First-principles data

Calculations on alpha-Bi2SeO5 [Aem2, #39] with DD-RSH-CAM yield a calculated direct band gap of 4.878 eV.

With WC, we obtain for Ta4FeCu3 [Pmmm, #47] a calculated bandgap energy of 0.00 eV.

Calculations on chalcopyrite copper aluminum selenide ((100) biaxial strain, ε = +3%) with MS-B86bl yield a hole eff. mass (directional harmonic avg.) of 0.429 mₑ, a strain-induced change in total energy of 9.287 meV per atom and an average in-plane stress (tensile positive) of 2.428 GPa.

With DFT-LDA, we obtain for Pb3Zn2S2Te3 [Imm2, #44] an average volume per atom of 31.6 Å³ per atom.

With MACE-MPA-0 (machine-learned potential), we obtain for TiNbV2Pd12 [I4/mmm, #139] an average volume per atom of 15.2 Å³ per atom.

Calculations on zinc monoselenide (ZnSe) [P42/mnm, #136] with MACE-MPA-0 (machine-learned potential) yield an average volume per atom of 25.0 Å³ per atom. Experiment gives ZnSe (F-43m) a volume of 22.76 Å³/atom (diffraction).

Calculations on RuRh2CoAl4 [R-3m, #166] with r2SCAN meta-GGA yield a calculated bandgap energy of 0.00 eV.

With TM, we obtain for Rb2FeBr5 [I4mm] (remark: not the ground state) a net magnetic moment μ of 0.62 μ_B/atom.

With r2SCAN meta-GGA, we obtain for HfTi2Cr2N5 [R3m, #160] (ε_biax = -3.6% in the (10-10) plane, all other strains zero) an electronic DOS in a window of about ±0.2 eV centered on the Fermi energy of 0.268 states/eV per atom, a spin polarization near EF of -26.95 %, a maximum atom-resolved spin moment of 2.260 μB and an average in-plane stress (tensile positive) of -27.98 GPa.

Calculations on Mg2NbN3 [C2/c] with PET-OMat-S (machine-learned potential) yield a bulk modulus B of 141 GPa.

Calculations on WMo2O8 [P-3m1, #164] with r2SCAN-L yield an electronic DOS in a window of about ±0.4 eV centered on the Fermi energy of 0.287 states/eV per atom.

With DFT (PBEsol), we obtain for B1 beryllium monoxide a modulus of rigidity (Hill average) of 165.6 GPa, a polycrystalline Young's modulus (Hill) of 407.9 GPa, an elastic stiffness constant C11 of 338.5 GPa, an elastic stiffness constant C12 of 211.2 GPa and an elastic stiffness constant C44 of 307.0 GPa. Experiment gives BeO (P63mc) a shear modulus of 145 GPa (ceramic, sample density 2.84 g/cm3, not fully dense). Experiment gives BeO (α, P63mc) a Young's modulus of 386 GPa (99.5% BeO ceramic).

Calculations on V5Ge3 [P63/mcm] (-3% biaxial strain in the (0001) plane) with DFT (PBEsol) yield a net magnetic moment μ of 0.09 μ_B/atom.

With MACE-MPA-0 (machine-learned potential), we obtain for InAl4As4Sb [R3m, #160] a modulus of rigidity (Hill average) of 27.28 GPa, a polycrystalline Young's modulus (Hill) of 71.70 GPa, an elastic stiffness constant C11 of 107.2 GPa, an elastic stiffness constant C12 of 44.29 GPa, an elastic stiffness constant C13 of 38.92 GPa and an elastic stiffness constant C33 of 120.3 GPa.

With MACE-MPA-0 (machine-learned potential), we obtain for Ir3Sn4 [R-3m, #166] (remark: without LO-TO splitting) a highest Γ-point phonon frequency of 166 cm⁻¹.

With rigid-ion Morse (force field), we obtain for 3R-copper aluminum dioxide (+1% [0001] uniaxial strain) a strain-induced change in total energy of 2.311 meV per atom and a uniaxial stress (tension positive) of 7.338 GPa.

With r2SCAN meta-GGA, we obtain for MgCd2Zn4Te7 [R3m, #160] (under an applied pressure of 1 GPa) an average volume per atom of 30.5 Å³ per atom.

With SevenNet-l3i5 (machine-learned potential), we obtain for YAgO2 [R-3m, #166] a lowest ω_opt(Γ) (< 0 if imaginary) of 86.40 cm⁻¹.

Calculations on WInO4 [P-3m1] with HSE06 hybrid DFT yield an average volume per atom of 19.0 Å³ per atom.

Calculations on beta-chromium heminitride with DFT-LDA (remark: doubtful: it includes the strain energy of another functional's geometry) yield an E_form of -0.69 eV atom⁻¹. As measured, it has a formation enthalpy of -25.2 kcal/mol (298 K).

With MACE-MPA-0+D3(BJ) (machine-learned potential), we obtain for Cd2Sn2PSb3 [C2, #5] ((001) biaxial strain, ε = -1.2%) an average volume per atom of 31.4 Å³ per atom.

Calculations on Cu5Hg2Al [I4/mmm, #139] with HSE06 hybrid DFT yield an average volume per atom of 14.5 Å³ per atom.

Calculations on alpha-PbO2-type tin(IV) oxide [Pbcn, #60] (under uniaxial strain of +2.4% in the [001] direction, other dimensions fixed) with HSE06 hybrid DFT yield a calculated bandgap energy of 2.84 eV. Measurements on SnO2 (Pbcn) find a band gap of 3.74 eV (film, optical transmission).

With r2SCAN+SOC, we obtain for Cr3IrN [Pm-3m, #221] an electronic DOS in a window of about ±0.2 eV centered on the Fermi energy of 0.984 states/eV per atom, a maximum atom-resolved spin moment of 0.914 μB and a maximum on-site orbital magnetic moment (absolute value) of 0.064 μB.

With optPBE-vdW, we obtain for LaOsSbO6 [P312, #149] an elastic stiffness constant C44 of 55.47 GPa, a maximum atom-resolved spin moment of 1.549 μB, a polycrystalline Poisson's ratio ν (Hill average) of 0.326, a longitudinal sound velocity vl (polycrystalline) of 5.257 km/s, a polycrystalline transverse sound velocity of 2.669 km/s and a Debye temperature from elastic constants of 365.4 K.

Calculations on In3Al2BP6 [P3m1, #156] with HSEsol yield a calculated bandgap energy of 0.58 eV.

With r2SCAN meta-GGA, we obtain for Ag2AsOF5 [Imm2] (-2% biaxial strain in the (001) plane) an average volume per atom of 16.6 Å³ per atom.

With MGGAC, we obtain for NpSn3 [P4/mmm, #123] (ε_biax = +1.5% in the (100) plane, all other strains zero) an electronic DOS in a window of about ±0.4 eV centered on the Fermi energy of 0.496 states/eV per atom and a maximum atom-resolved spin moment of 3.828 μB. In experiments on unstrained NpSn3 (AuCu3 type, Pm-3m), the ordered moment is 0.29 μB (for Np, from Mössbauer effect, not neutrons).

With DD-r2SCANH, we obtain for KNbO3 [Pm-3m] (at 16 GPa) a calculated bandgap energy of 3.53 eV.

With HSE06 hybrid DFT, we obtain for Ge2TeS3 [C2, #5] a minimum first-shell distance around Ge of 2.231 Å and a maximum first-shell Ge–neighbour separation r_max of 2.239 Å.

With HSE06 hybrid DFT, we obtain for Hg3Be2S5 [R3m, #160] an E_form of -0.44 eV atom⁻¹.

With HSE06 hybrid DFT, we obtain for copper(II) aluminate spinel (under uniaxial strain of +1% in the [111] direction, other dimensions fixed) a net magnetic moment μ of 0.14 μ_B/atom.